{"compound": "SrIn2As2", "space_group": "P63/mmc", "method": "r2SCANh", "isotropic shear modulus [GPa]": 34.3, "isotropic Young's modulus [GPa]": 84.2, "isotropic Poisson's ratio": 0.229, "elastic constant C11 [GPa]": 99.5, "elastic constant C12 [GPa]": 27.7, "elastic constant C13 [GPa]": 28.3}
{"compound": "Be3Mn4Si3O12S", "space_group": "P-43n", "method": "r2SCAN+D4", "isotropic shear modulus [GPa]": 46.0, "isotropic Young's modulus [GPa]": 123, "isotropic Poisson's ratio": 0.335, "elastic constant C11 [GPa]": 172, "elastic constant C12 [GPa]": 101, "elastic constant C13 [GPa]": 101}
{"compound": "2H-SnS₂", "method": "r2SCANh", "isotropic shear modulus [GPa]": 17.3, "isotropic Young's modulus [GPa]": 42.3, "isotropic Poisson's ratio": 0.221, "elastic constant C11 [GPa]": 128, "elastic constant C12 [GPa]": 33.2, "elastic constant C13 [GPa]": 4.4}
{"compound": "alpha-BiB₃O₆", "method": "r2SCAN+D4", "isotropic shear modulus [GPa]": 35.5, "isotropic Young's modulus [GPa]": 87.2, "isotropic Poisson's ratio": 0.229, "elastic constant C11 [GPa]": 233, "elastic constant C12 [GPa]": 66.8, "elastic constant C13 [GPa]": 68.5}
{"compound": "Pd", "observed": "shear modulus 44 GPa (ultrasonic pulse-echo overlap), Young's modulus 112 GPa (fcc, 298 K), Poisson's ratio 0.39 (fcc, 298 K, annealed), C11 222.13 GPa (single crystal, 293 K, ultrasonic), C12 173 GPa (single crystal, 298 K)", "method": "r2SCAN+D3", "isotropic shear modulus [GPa]": 62.9, "isotropic Young's modulus [GPa]": 170, "isotropic Poisson's ratio": 0.356, "elastic constant C11 [GPa]": 251, "elastic constant C12 [GPa]": 170, "elastic constant C13 [GPa]": 170}
{"compound": "LiSrAlF₆ (LiSAF)", "observed": "Young's modulus 109 GPa (trigonal, 300 K)", "method": "r2SCAN+D4", "isotropic shear modulus [GPa]": 32.3, "isotropic Young's modulus [GPa]": 83.5, "isotropic Poisson's ratio": 0.293, "elastic constant C11 [GPa]": 108, "elastic constant C12 [GPa]": 41.7, "elastic constant C13 [GPa]": 50.0}
{"compound": "wolframite-type MgWO₄", "space_group": "P2/c, No. 13", "method": "r2SCAN0", "isotropic shear modulus [GPa]": 72.4, "isotropic Young's modulus [GPa]": 188, "isotropic Poisson's ratio": 0.301, "elastic constant C11 [GPa]": 247, "elastic constant C12 [GPa]": 106, "elastic constant C13 [GPa]": 109}
{"compound": "LiF", "observed": "shear modulus 45 GPa, Young's modulus 110 GPa, Poisson's ratio 0.225, C11 119 GPa (NaCl type, single crystal), C12 43.3 GPa (rock-salt)", "method": "hybrid DFT (HSE06)", "isotropic shear modulus [GPa]": 52.3, "isotropic Young's modulus [GPa]": 127, "isotropic Poisson's ratio": 0.214, "elastic constant C11 [GPa]": 123, "elastic constant C12 [GPa]": 49.4, "elastic constant C13 [GPa]": 49.4}
{"compound": "srebrodolskite (Ca₂Fe₂O₅)", "method": "r2SCAN+rVV10", "isotropic shear modulus [GPa]": 59.0, "isotropic Young's modulus [GPa]": 155, "isotropic Poisson's ratio": 0.317, "elastic constant C11 [GPa]": 212, "elastic constant C12 [GPa]": 97.8, "elastic constant C13 [GPa]": 99.3}
{"compound": "2H-MoSe₂", "observed": "C11 191 GPa (single crystal, micro-Brillouin light scattering), C12 49 GPa (single crystal, micro-Brillouin light scattering)", "method": "rev-vdW-DF2", "isotropic shear modulus [GPa]": 34.7, "isotropic Young's modulus [GPa]": 84.2, "isotropic Poisson's ratio": 0.213, "elastic constant C11 [GPa]": 177, "elastic constant C12 [GPa]": 41.8, "elastic constant C13 [GPa]": 11.8}
{"compound": "TbVO₄", "space_group": "I4₁/amd, No. 141", "observed": "C11 240 GPa, C12 55 GPa", "method": "rev-vdW-DF2", "isotropic shear modulus [GPa]": 50.3, "isotropic Young's modulus [GPa]": 134, "isotropic Poisson's ratio": 0.335, "elastic constant C11 [GPa]": 251, "elastic constant C12 [GPa]": 47.7, "elastic constant C13 [GPa]": 83.6}
{"compound": "Tl2SeO4", "space_group": "Pnma", "method": "r2SCAN0", "remark": "it relaxed far from the starting structure", "isotropic shear modulus [GPa]": 6.01, "isotropic Young's modulus [GPa]": 16.4, "isotropic Poisson's ratio": 0.367, "elastic constant C11 [GPa]": 22.5, "elastic constant C12 [GPa]": 17.2, "elastic constant C13 [GPa]": 15.7}
{"compound": "cubic spinel Ge₃N₄", "observed": "shear modulus 188 GPa (laser ultrasonics)", "method": "hybrid DFT (HSE06)", "isotropic shear modulus [GPa]": 185, "isotropic Young's modulus [GPa]": 449, "isotropic Poisson's ratio": 0.211, "elastic constant C11 [GPa]": 420, "elastic constant C12 [GPa]": 179, "elastic constant C13 [GPa]": 179}
{"compound": "strontianite (SrCO3)", "space_group": "Pnma", "observed": "shear modulus 31 GPa (Brillouin scattering)", "method": "RPBE", "isotropic shear modulus [GPa]": 25.0, "isotropic Young's modulus [GPa]": 64.1, "isotropic Poisson's ratio": 0.281, "elastic constant C11 [GPa]": 64.6, "elastic constant C12 [GPa]": 22.9, "elastic constant C13 [GPa]": 30.5}
{"compound": "LiCrGe2O6", "space_group": "P21/c", "method": "optB86b-vdW", "isotropic shear modulus [GPa]": 57.5, "isotropic Young's modulus [GPa]": 146, "isotropic Poisson's ratio": 0.272, "elastic constant C11 [GPa]": 191, "elastic constant C12 [GPa]": 84.1, "elastic constant C13 [GPa]": 71.5}
{"compound": "calcite-type MgCO₃", "observed": "shear modulus 68 GPa (Voigt-Reuss-Hill average of ultrasonic constants), Young's modulus 169.7 GPa (magnesite), Poisson's ratio 0.25, C11 259 GPa (magnesite), C12 75.6 GPa (magnesite, 298 K), C13 58.8 GPa (magnesite, 298 K)", "method": "AM05", "isotropic shear modulus [GPa]": 63.8, "isotropic Young's modulus [GPa]": 159, "isotropic Poisson's ratio": 0.247, "elastic constant C11 [GPa]": 243, "elastic constant C12 [GPa]": 70.5, "elastic constant C13 [GPa]": 53.0}
{"compound": "BeAlSiO₄(OH)", "space_group": "P2₁/c, No. 14", "method": "DFT-PBE", "isotropic shear modulus [GPa]": 90.5, "isotropic Young's modulus [GPa]": 224, "isotropic Poisson's ratio": 0.239, "elastic constant C11 [GPa]": 263, "elastic constant C12 [GPa]": 78.6, "elastic constant C13 [GPa]": 94.8}
{"compound": "delafossite PdCrO₂", "method": "BEEF-vdW", "isotropic shear modulus [GPa]": 64.1, "isotropic Young's modulus [GPa]": 169, "isotropic Poisson's ratio": 0.321, "elastic constant C11 [GPa]": 221, "elastic constant C12 [GPa]": 85.1, "elastic constant C13 [GPa]": 112}
{"compound": "GdFe₃(BO₃)₄", "space_group": "R32, No. 155", "method": "PBE+D3", "remark": "D3 may have made this false", "isotropic shear modulus [GPa]": 48.4, "isotropic Young's modulus [GPa]": 132, "isotropic Poisson's ratio": 0.363, "elastic constant C11 [GPa]": 293, "elastic constant C12 [GPa]": 172, "elastic constant C13 [GPa]": 98.2}
{"compound": "Nb₂AlC MAX phase", "observed": "shear modulus 117 GPa (polycrystal, ultrasonic speeds of sound), Young's modulus 286 GPa (polycrystal, ultrasonic speeds of sound), Poisson's ratio 0.21 (polycrystal, ultrasonic speeds of sound)", "method": "vdW-DF3-opt2", "isotropic shear modulus [GPa]": 118, "isotropic Young's modulus [GPa]": 290, "isotropic Poisson's ratio": 0.233, "elastic constant C11 [GPa]": 321, "elastic constant C12 [GPa]": 96.3, "elastic constant C13 [GPa]": 123}
{"compound": "B20 CoSi", "observed": "C11 354.3 GPa (single crystal, 6.5 K, sound velocities), C12 131.3 GPa (single crystal, 300 K)", "method": "PBE+D3", "isotropic shear modulus [GPa]": 131, "isotropic Young's modulus [GPa]": 332, "isotropic Poisson's ratio": 0.271, "elastic constant C11 [GPa]": 412, "elastic constant C12 [GPa]": 156, "elastic constant C13 [GPa]": 156}
{"compound": "fluorite-type AuGa₂", "method": "B3LYP", "isotropic shear modulus [GPa]": 15.4, "isotropic Young's modulus [GPa]": 42.1, "isotropic Poisson's ratio": 0.368, "elastic constant C11 [GPa]": 66.6, "elastic constant C12 [GPa]": 46.4, "elastic constant C13 [GPa]": 46.4}
{"compound": "Gd₃Ga₅O₁₂ garnet", "observed": "shear modulus 88 GPa (garnet, single crystal, average from measured elastic constants, Brillouin scattering), Young's modulus 225 GPa (single crystal, undoped), Poisson's ratio 0.28 (garnet, single crystal, average from measured elastic constants, Brillouin scattering), C11 287.03 GPa (garnet, single crystal, 293 K), C12 114.9 GPa (garnet, single crystal, 293 K, sample labelled [110])", "method": "HSE06+D3", "isotropic shear modulus [GPa]": 90.5, "isotropic Young's modulus [GPa]": 233, "isotropic Poisson's ratio": 0.286, "elastic constant C11 [GPa]": 298, "elastic constant C12 [GPa]": 123, "elastic constant C13 [GPa]": 123}
{"compound": "rock-salt SrSe", "method": "optB86b-vdW", "isotropic shear modulus [GPa]": 29.3, "isotropic Young's modulus [GPa]": 72.1, "isotropic Poisson's ratio": 0.232, "elastic constant C11 [GPa]": 107, "elastic constant C12 [GPa]": 13.7, "elastic constant C13 [GPa]": 13.7}
{"compound": "hcp Gd", "space_group": "P6₃/mmc, No. 194", "observed": "shear modulus 22.3 GPa, Young's modulus 54.8 GPa (hexagonal), Poisson's ratio 0.259 (α, 298 K), C11 67.83 GPa (single crystal, 300 K), C12 25.59 GPa (single crystal, 300 K), C13 21.3 GPa (hcp, single crystal, 298 K)", "method": "vdW-DF3-opt2", "isotropic shear modulus [GPa]": 23.3, "isotropic Young's modulus [GPa]": 57.8, "isotropic Poisson's ratio": 0.241, "elastic constant C11 [GPa]": 72.3, "elastic constant C12 [GPa]": 25.0, "elastic constant C13 [GPa]": 16.4}
{"compound": "YAl2", "space_group": "Fd-3m", "observed": "C11 171 GPa", "method": "vdW-DF3-opt2", "isotropic shear modulus [GPa]": 62.9, "isotropic Young's modulus [GPa]": 151, "isotropic Poisson's ratio": 0.197, "elastic constant C11 [GPa]": 178, "elastic constant C12 [GPa]": 35.3, "elastic constant C13 [GPa]": 35.3}
{"compound": "rock-salt EuS", "observed": "C11 131 GPa (cubic, 77 K), C12 11 GPa (cubic, 77 K)", "method": "r2SCAN+D3", "isotropic shear modulus [GPa]": 42.7, "isotropic Young's modulus [GPa]": 102, "isotropic Poisson's ratio": 0.199, "elastic constant C11 [GPa]": 151, "elastic constant C12 [GPa]": 9.4, "elastic constant C13 [GPa]": 9.4}
{"compound": "NaCl-type SnTe", "observed": "shear modulus 20.8 GPa (isotropic average of measured elastic constants), Young's modulus 51.2 GPa (ultrasonic pulse echo), Poisson's ratio 0.3 (ultrasonic pulse echo), C11 112.5 GPa (298 K), C12 7.5 GPa (298 K)", "method": "BEEF-vdW", "isotropic shear modulus [GPa]": 25.7, "isotropic Young's modulus [GPa]": 62.4, "isotropic Poisson's ratio": 0.216, "elastic constant C11 [GPa]": 104, "elastic constant C12 [GPa]": 3.1, "elastic constant C13 [GPa]": 3.1}
{"compound": "zircon-type GdVO₄", "method": "rVV10", "isotropic shear modulus [GPa]": 45.3, "isotropic Young's modulus [GPa]": 122, "isotropic Poisson's ratio": 0.343, "elastic constant C11 [GPa]": 234, "elastic constant C12 [GPa]": 45.6, "elastic constant C13 [GPa]": 81.9}
{"compound": "inverse spinel NiFe₂O₄", "space_group": "Imma, No. 74", "observed": "NiFe2O4 (Fd-3m): shear modulus 73.4 GPa (polycrystal, 298 K), Young's modulus 180 GPa, Poisson's ratio 0.327 (polycrystal, 298 K)", "method": "HSE06+D3", "remark": "D3 may have made this false", "isotropic shear modulus [GPa]": 78.6, "isotropic Young's modulus [GPa]": 210, "isotropic Poisson's ratio": 0.335}
{"compound": "L12 ScAl₃", "observed": "shear modulus 68.4 GPa (polycrystal, ultrasonic pulse echo), Young's modulus 164.2 GPa (polycrystal, ultrasonic pulse echo), Poisson's ratio 0.22 (L1_2, 298 K)", "method": "r2SCAN+D3", "isotropic shear modulus [GPa]": 84.2, "isotropic Young's modulus [GPa]": 196, "isotropic Poisson's ratio": 0.165, "elastic constant C11 [GPa]": 205, "elastic constant C12 [GPa]": 43.9, "elastic constant C13 [GPa]": 43.9}
{"compound": "PbFeO(BO₃)", "space_group": "Pnma, No. 62", "method": "DFT (LDA)", "isotropic shear modulus [GPa]": 66.2, "isotropic Young's modulus [GPa]": 168, "isotropic Poisson's ratio": 0.273, "elastic constant C11 [GPa]": 142, "elastic constant C12 [GPa]": 71.6, "elastic constant C13 [GPa]": 114}